DFT results

When HNaO₂ (P2₁, no. 4) is calculated with HSE06, the calculated band gap E_g is 5.06 eV.
When Ba₂F₆OTi (Cc, no. 9) is calculated with GW (G0W0@r2SCAN), the calculated band gap E_g is 7.16 eV.
We ran r2SCAN+U+rVV10 on W2O5Cl2 (Cmm2) and found that its calculated band gap E_g is 2.04 eV.
We ran r2SCAN on Lu₂ScIr₃ intermetallic (P3̄m1, no. 164) and found that its calculated band gap E_g is 0.00 eV.
When CuITeZn (I2₁2₁2₁, no. 24) is calculated with HSE06, the calculated band gap E_g is 2.14 eV.
When Ba3P4 (Fdd2) is calculated with HSE06, the calculated band gap E_g is 1.09 eV.
When MgMoO₆Te (P2₁2₁2, no. 18) is calculated with DD-r2SCANH with spin-orbit coupling, the calculated band gap E_g is 5.01 eV.
Experiment gives MgSb2O6 (P42/mnm) an optical gap of 4.3 eV (powder, optical). When MgSb2O6 (P-31m) is calculated with r2SCAN, the calculated band gap E_g is 3.10 eV.
When the magnesium tin selenide MgSnSe₂ (R3̄m, no. 166) is calculated with DD-r2SCANH with spin-orbit coupling, the calculated band gap E_g is 0.84 eV.
When Tl5Te2Br (I4/mcm) is calculated with PBEsol, the calculated band gap E_g is 0.00 eV.
When CN₄Si₂ (Aea2, no. 41) is calculated with HSE06, the calculated band gap E_g is 5.77 eV.
When the calcium gallium titanium oxide Ca₃Ga₂Ti₃O₁₂ (Ia3̄d, no. 230) is calculated with HSE06, the calculated band gap E_g is 5.69 eV.